Computed values

Task: estimate the Stillinger-Weber (force field) result for Cd2ZnSeTe2 (P3m1).
Answer: cell volume per atom 29.9 Å3/atom

Task: estimate the PBEsol result for a neutral P monovacancy in LaNi2P2 (I4/mmm) (25-atom cell, from the pure elements) (remark: doubtful: it includes the strain energy of another functional's geometry).
Answer: ΔEf 2.64 eV

Q: What does PBEsol give for PdNiGeSi (P21/m) (remark: without LO-TO splitting)?
A: The top zone-centre optical mode is 363 cm⁻¹.

Q: What does PBEsol give for a substitutional Bi impurity at the Ca site in CaPbS2 (R-3m) (1 in 7)?
A: The lattice constant a is 4.062 Å, the c lattice constant is 20.50 Å, the mean distance between the dopant and its 6 nearest neighbours is 2.837 Å and the relative change in mean atomic volume is 0.744 %.

Task: estimate the LDA result for SnC3Si12 (I-4m2).
Answer: DOS near EF (about ±0.4 eV) 0.212 states/eV per atom and energy relative to the composition-weighted average of SnSi3 and CSi3 in their P-4m2 forms 130.9 meV atom⁻¹

Task: estimate the r2SCAN result for MnVO4 (Cmmm).
Answer: DOS near EF (about ±0.2 eV) 0.250 states/eV per atom, spin polarisation in the vicinity of the Fermi level 98.36 % and largest on-site spin moment 2.639 Bohr magnetons

Task: estimate the SevenNet-l3i5 (machine-learned potential) result for CdHgZnTe3 (Imm2) (remark: without LO-TO splitting).
Answer: top zone-centre optical mode 164 cm⁻¹

Task: estimate the HSE06 result for the (010) surface of TaVO5 (P21/m) (3.7 Å film).
Answer: CBM depth below vacuum 4.61 eV

Task: estimate the PBEsol result for a (0001)-oriented ScZn3 surface (P63/mmc) (4.3 Å film).
Answer: work function 4.36 eV

Q: What does PBEsol give for the (001) surface of rutile VO2 (P42/mnm) (5.7 Å film)?
A: The magnetic moment per atom is 0.33 Bohr magnetons per atom.

Task: estimate the PBE result for Sr2CaMgF8 (I4/mmm).
Answer: computed E_gap 6.15 eV

Task: estimate the PBE result for InGa5P3As3 (P31m).
Answer: hole effective mass (harmonic mean over directions) 0.110 m0, G_VRH 40.92 GPa, isotropic Young's modulus in the Voigt–Reuss–Hill (VRH) scheme 101.5 GPa, largest normal-mode wavenumber at the simulation cell's Brillouin-zone center 332.1 cm⁻¹, energy relative to the composition-weighted average of In2PAs and Ga2PAs in their P3m1 forms 15.72 meV atom⁻¹ and ν (Hill average) 0.240

Q: What does PBE give for a (100)-oriented tetragonal ZrO2 surface (9.0 Å film)?
A: The CBM depth below vacuum is 2.19 eV.
In the lab, ZrO2 (phase not stated) shows an electron affinity of 2.5 eV.

Task: estimate the PBE result for a substitutional C impurity at the N site (next to 3 Hf and 3 Zr) in HfZrTiN3 (P3m1) (1 in 12).
Answer: lattice constant a 3.178 Å, c lattice constant 7.717 Å, mean distance between the dopant and its 6 nearest neighbours 2.269 Å and relative change in mean atomic volume 0.641 %

Task: estimate the PBE result for In3PSb2 (P3m1).
Answer: lattice constant a 4.533 Å, c lattice constant 11.13 Å, mass per unit volume 5.188 g cm⁻³, average distance from each atom to its closest neighbor 2.724 Å and shortest nearest-neighbor distance 2.586 Å

Task: estimate the WC result for a neutral Y monovacancy in YInN2 (R-3m) (28-atom cell, from the pure elements) (remark: doubtful: it includes the strain energy of another functional's geometry).
Answer: ΔEf 8.55 eV

Task: estimate the PBE result for a neutral Mo-on-Se antisite defect (site 5 of 7) in ordered W0.75Mo0.25Se1.75Te0.25 (P3m1) (36-atom cell).
Answer: net spin magnetic moment per cell 2 Bohr magnetons and largest on-site spin moment 1.915 Bohr magnetons

Task: estimate the PBE result for YScCl6 (R3).
Answer: hole effective mass (harmonic mean over directions) 1.442 m0

Task: estimate the PBEsol result for a substitutional Bi impurity at the vanadium site in a sheet of VS2 (1 in 12).
Answer: work function 5.59 eV

Q: What does PBE give for a (11-20)-oriented ordered Ga0.5In0.5As0.5Sb0.5 surface (P3m1) (4.4 Å film)?
A: The E_surf is 0.32 J/m2.

Q: What does PBE+D3(BJ) give for a neutral Al monovacancy in ordered Ga0.5Al0.5P0.75As0.25 (Pmm2) (32-atom cell) (remark: doubtful: the moment doesn't fit the electron count, so bands are partly filled on this k-mesh)?
A: The net spin magnetic moment per cell is 1.852 Bohr magnetons and the largest on-site spin moment is 0.135 Bohr magnetons.

Q: What does PBEsol give for ZrSn2GeO8 (I-4)?
A: The CBM effective mass is 0.28 m0.

Q: What does LDA give for a two-dimensional (2D) nanosheet of ZnGe2SiTe2 (R3m) (1 layer) (remark: doubtful)?
A: The work function is 5.72 eV.

Task: estimate the PBE result for CrAl5 (P6322).
Answer: lattice constant a 4.829 Å and c lattice constant 8.756 Å

Q: What does HSE06@PBE give for a two-dimensional (2D) nanosheet of Cd2HgCl6?
A: The ionization potential (IP) is 8.68 eV.

Task: estimate the PBE result for a substitutional As impurity at the Ge site (next to 4 Si) in ordered Si0.5Ge0.5 (P-3m1) (1 in 16).
Answer: substitution energy 0.52 eV

Q: What does HSEsol give for tetragonal AgInSe2?
A: The computed minimum vertical band gap is 0.801 eV.
When it is measured, the band gap is 1.2 eV (powder, optical band gap).

Task: estimate the rigid-ion Morse (force field) result for Ba3ZrSn2O9 (P-3m1).
Answer: cell volume per atom 14.3 Å3/atom

Q: What does PBE give for a substitutional Sn impurity at the Bi site (3-fold site) in froodite (Bi2Pd) (6.25% Sn)?
A: The DOS near EF (about ±0.4 eV) is 0.449 states/eV per atom.

Task: estimate the HSE06@PBE result for a two-dimensional (2D) nanosheet of ordered In0.75Ga0.25Se (Cm) (1 layer) (remark: doubtful).
Answer: CBM depth below vacuum 4.16 eV

Q: What does PBE give for a neutral Si vacancy in Si (Ia-3) (32-atom cell, from the pure elements) (remark: doubtful: it includes the strain energy of another functional's geometry)?
A: The ΔEf is 1.78 eV.
As measured, Si (Fd-3m) has a vacancy formation energy of 3.6 eV (error 0.2 eV).

Task: estimate the PBEsol result for MoFePt2 (P4/mmm).
Answer: enthalpy of formation -0.28 eV per atom